DFT results

Crystal  Symmetry  Case  Theory  Remark  Result  experiment
PtSiCSn  P3m1  -  PBE  -  unit-cell parameter a 3.315 angstrom; lattice parameter c 14.03 angstrom; D_calc 8.805 g/cm^3; ⟨d_NN⟩ 2.157 angstrom; smallest first-neighbour distance of tin 2.120 angstrom; first-shell Sn bond distance (max.) 2.774 angstrom  -
rocksalt calcium sulfide  -  at 1 GPa  r2SCAN  -  unit-cell parameter a 5.674 angstrom; D_calc 2.623 g/cm^3; ⟨d_NN⟩ 2.837 angstrom; smallest first-neighbour distance of sulfur 2.837 angstrom; first-shell S bond distance (max.) 2.837 angstrom; dilatation ΔV/V -1.560 %  CaS (Fm-3m) at ambient pressure: a = 5.695 Å (powder, 298 K); CaS (oldhamite, Fm-3m) at ambient pressure: density 2.59 g/cm³ (calculated from X-ray cell)
Ti₂TaCo₆Al₃  Pmm2  +1% biaxial strain in the (001) plane  PBEsol  -  unit-cell parameter a 3.386 angstrom; unit-cell edge length b 3.939 angstrom; lattice parameter c 11.24 angstrom; D_calc 7.879 g/cm^3; ⟨d_NN⟩ 2.468 angstrom; smallest first-neighbour distance of tantalum 2.522 angstrom  -
SrCrGa₃  P2₁/m  -  PBE  -  unit-cell parameter a 6.212 angstrom; unit-cell edge length b 6.106 angstrom; lattice parameter c 6.316 angstrom; lattice parameter β (conventional cell) 116.3 °  -
Ta₄Nb₃C₇  R3̄m  +1% biaxial strain in the (0001) plane  PBE  -  unit-cell parameter a 3.200 angstrom; lattice parameter c 53.94 angstrom; D_calc 11.32 g/cm^3; ⟨d_NN⟩ 2.243 angstrom; smallest first-neighbour distance of niobium 2.249 angstrom; first-shell Nb bond distance (max.) 2.262 angstrom  -
SnPtS₃Se  -  freestanding sheet  PBE  -  unit-cell parameter a 3.684 angstrom; unit-cell edge length b 6.363 angstrom; ⟨d_NN⟩ 2.455 angstrom; thickness t measured between outermost atomic centres 2.817 angstrom; smallest first-neighbour distance of selenium 2.516 angstrom; first-shell Se bond distance (max.) 2.708 angstrom  -
cubic cesium lead iodide  -  -  PBEsol  -  unit-cell parameter a 6.256 angstrom; D_calc 4.888 g/cm^3; ⟨d_NN⟩ 3.387 angstrom; d_min(Pb–any atom) 3.128 angstrom  a = 6.289 Å (cubic perovskite)
CuPt-ordered InAlP2  R3m  -1.5% biaxial strain in the (0001) plane  PBE  -  unit-cell parameter a 3.989 angstrom; lattice parameter c 20.05 angstrom; D_calc 3.673 g/cm^3; ⟨d_NN⟩ 2.416 angstrom; smallest first-neighbour distance of phosphorus 2.368 angstrom; first-shell P bond distance (max.) 2.577 angstrom  -
Ti2CSi  Pmm2  +0.8% biaxial strain in the (001) plane  PBEsol  -  unit-cell parameter a 2.820 angstrom; unit-cell edge length b 2.980 angstrom; lattice parameter c 6.397 angstrom; D_calc 4.197 g/cm^3; ⟨d_NN⟩ 2.267 angstrom; smallest first-neighbour distance of titanium 2.107 angstrom  -
LiVOS  P3m1  -  PBEsol  -  unit-cell parameter a 2.928 angstrom; lattice parameter c 5.930 angstrom; D_calc 3.995 g/cm^3; ⟨d_NN⟩ 2.138 angstrom  -
SiC3  Pmm2  at 4 GPa  PBE+D3(BJ)  -  unit-cell parameter a 2.807 angstrom; unit-cell edge length b 5.988 angstrom; lattice parameter c 5.080 angstrom; D_calc 2.494 g/cm^3; ⟨d_NN⟩ 1.550 angstrom; smallest first-neighbour distance of carbon 1.339 angstrom  -
Mg₃Ag₄In  R3̄m  +1% biaxial strain in the (0001) plane  r2SCAN  -  unit-cell parameter a 4.740 angstrom; lattice parameter c 22.95 angstrom; D_calc 6.905 g/cm^3; ⟨d_NN⟩ 2.832 angstrom; smallest first-neighbour distance of indium 2.911 angstrom; first-shell In bond distance (max.) 2.912 angstrom  -
gallium telluride  -  freestanding sheet  PBEsol  -  unit-cell parameter a 4.052 angstrom; ⟨d_NN⟩ 2.551 angstrom; thickness t measured between outermost atomic centres 4.988 angstrom; smallest first-neighbour distance of tellurium 2.664 angstrom; first-shell Te bond distance (max.) 2.664 angstrom  -
ordered Ge₀.₈₇₅Si₀.₁₂₅  Pmm2  +1.5% biaxial strain in the (100) plane  PBEsol  -  unit-cell parameter a 3.975 angstrom; unit-cell edge length b 8.117 angstrom; lattice parameter c 5.728 angstrom; D_calc 4.820 g/cm^3; ⟨d_NN⟩ 2.451 angstrom; smallest first-neighbour distance of silicon 2.432 angstrom  -
Hf2Zr3N5  C2/m  -2.4% biaxial strain in the (010) plane  PBEsol  -  unit-cell parameter a 10.36 angstrom; unit-cell edge length b 3.261 angstrom; lattice parameter c 7.663 angstrom; D_calc 10.33 g/cm^3; ⟨d_NN⟩ 2.197 angstrom; smallest first-neighbour distance of hafnium 2.168 angstrom  -
Be₃ZnS₂Te₂  R3m  -  PBE  -  unit-cell parameter a 3.842 angstrom; lattice parameter c 37.51 angstrom; D_calc 4.276 g/cm^3; ⟨d_NN⟩ 2.286 angstrom  -
NbCr₂RuCN  Pm  +2% biaxial strain in the (001) plane  PBE  -  unit-cell parameter a 6.239 angstrom; unit-cell edge length b 3.144 angstrom; lattice parameter c 7.010 angstrom; D_calc 7.825 g/cm^3; ⟨d_NN⟩ 1.953 angstrom; smallest first-neighbour distance of chromium 1.812 angstrom  -
Li4Mn3O6F  C2/m  -  PBE+U  -  unit-cell parameter a 9.187 angstrom; unit-cell edge length b 4.472 angstrom; lattice parameter c 6.416 angstrom; lattice parameter β (conventional cell) 98.20 °  -
zinc silicon nitride  P2₁/c  -1% biaxial strain in the (001) plane  PBE  -  unit-cell parameter a 5.320 angstrom; unit-cell edge length b 6.209 angstrom; lattice parameter c 5.344 angstrom; D_calc 4.575 g/cm^3; ⟨d_NN⟩ 1.813 angstrom; smallest first-neighbour distance of zinc 1.973 angstrom  -
2H-gallium arsenide  -  -1.5% biaxial strain in the (0001) plane  PBE  -  unit-cell parameter a 3.991 angstrom; lattice parameter c 6.713 angstrom; D_calc 5.189 g/cm^3; ⟨d_NN⟩ 2.460 angstrom; smallest first-neighbour distance of gallium 2.460 angstrom; first-shell Ga bond distance (max.) 2.493 angstrom  unstrained GaAs (F-43m): density 5.32 g/cm³ (semi-insulating); unstrained GaAs (P63mc): a = 3.989, c = 6.564 Å (powder)
In₂AsN  P4̄m2  -1% biaxial strain in the (001) plane  r2SCAN  -  unit-cell parameter a 3.888 angstrom; lattice parameter c 5.609 angstrom; D_calc 6.238 g/cm^3; ⟨d_NN⟩ 2.327 angstrom; smallest first-neighbour distance of indium 2.247 angstrom; first-shell In bond distance (max.) 2.247 angstrom  -
ordered W₀.₅Mo₀.₅Te₂  -  freestanding sheet, +1.5% uniaxial strain in its plane, at right angles to a shortest lattice vector  PBEsol  -  unit-cell parameter a 3.485 angstrom; unit-cell edge length b 6.143 angstrom; ⟨d_NN⟩ 2.708 angstrom; thickness t measured between outermost atomic centres 3.596 angstrom; smallest first-neighbour distance of tungsten 2.711 angstrom; first-shell W bond distance (max.) 2.718 angstrom  -
TaBGe2  P3m1  -  r2SCAN  -  unit-cell parameter a 3.781 angstrom; lattice parameter c 5.533 angstrom; D_calc 8.172 g/cm^3; ⟨d_NN⟩ 2.270 angstrom  -
InAu₇O₄  C2/m  +3% biaxial strain in the (100) plane  PBE  doubtful  unit-cell parameter a 6.845 angstrom; ⟨d_NN⟩ 2.112 angstrom; smallest first-neighbour distance of oxygen 2.065 angstrom; first-shell O bond distance (max.) 2.115 angstrom  -
Pb3C2Ge  P3m1  at 2 GPa  PBEsol  -  unit-cell parameter a 3.871 angstrom; lattice parameter c 10.02 angstrom; D_calc 9.173 g/cm^3; ⟨d_NN⟩ 2.342 angstrom; mean radius of the first coordination shell around the lead site 2.320 angstrom  -
ordered Ba₀.₅Sr₀.₅TiO₃  Fm3̄m  -  PBEsol  -  unit-cell parameter a 7.885 angstrom; D_calc 5.646 g/cm^3; ⟨d_NN⟩ 2.135 angstrom; smallest first-neighbour distance of strontium 2.788 angstrom; first-shell Sr bond distance (max.) 2.788 angstrom  -
WMoS3Se  P3m1  -1.5% uniaxial strain along [0001]  PBE+D3(BJ)  -  unit-cell parameter a 3.185 angstrom; lattice parameter c 12.07 angstrom; D_calc 7.127 g/cm^3; ⟨d_NN⟩ 2.425 angstrom; smallest first-neighbour distance of sulfur 2.404 angstrom; first-shell S bond distance (max.) 2.406 angstrom  -
Cr₃Fe₃Ni₂C₂  P4̄m2  -1.6% uniaxial strain along [110]  PBEsol  doubtful  unit-cell parameter a 3.711 angstrom; lattice parameter c 7.485 angstrom; D_calc 7.492 g/cm^3; ⟨d_NN⟩ 2.005 angstrom; smallest first-neighbour distance of nickel 2.589 angstrom; first-shell Ni bond distance (max.) 2.683 angstrom  -
ZrTi3O8  C2/m  at 6 GPa  LDA  -  unit-cell parameter a 9.075 angstrom; unit-cell edge length b 5.990 angstrom; lattice parameter c 4.600 angstrom; D_calc 4.819 g/cm^3; ⟨d_NN⟩ 1.935 angstrom; smallest first-neighbour distance of oxygen 1.911 angstrom  -
InGaO₃  Cm  -2.4% uniaxial strain along [010]  PBE  -  unit-cell parameter a 13.03 angstrom; unit-cell edge length b 3.193 angstrom; lattice parameter c 6.128 angstrom; D_calc 6.168 g/cm^3; ⟨d_NN⟩ 1.965 angstrom; smallest first-neighbour distance of oxygen 1.900 angstrom  -
NbVZn₆  P4/mmm  +1.5% biaxial strain in the (001) plane  PBE  -  unit-cell parameter a 3.942 angstrom; lattice parameter c 7.619 angstrom; D_calc 7.519 g/cm^3; ⟨d_NN⟩ 2.721 angstrom; smallest first-neighbour distance of vanadium 2.701 angstrom; first-shell V bond distance (max.) 2.787 angstrom  -
AlB3N3P  Imm2  at 3 GPa  rev-vdW-DF2  -  unit-cell parameter a 5.694 angstrom; unit-cell edge length b 6.085 angstrom; lattice parameter c 4.944 angstrom; D_calc 2.567 g/cm^3; ⟨d_NN⟩ 1.546 angstrom; smallest first-neighbour distance of nitrogen 1.443 angstrom  -